Compound, System, measured, Functional, Remark, Result
orthorhombic cadmium diphosphide, (100) plane strained biaxially by +1%, "unstrained CdP2 (P43212): band gap = 2.06 eV (single crystal, 300 K)", HSE12, -, computed Eg^dir 2.575 eV
β-berlinite (aluminium phosphate), -, -, LAK, doubtful, hole eff. mass (directional harmonic avg.) 2.787 m₀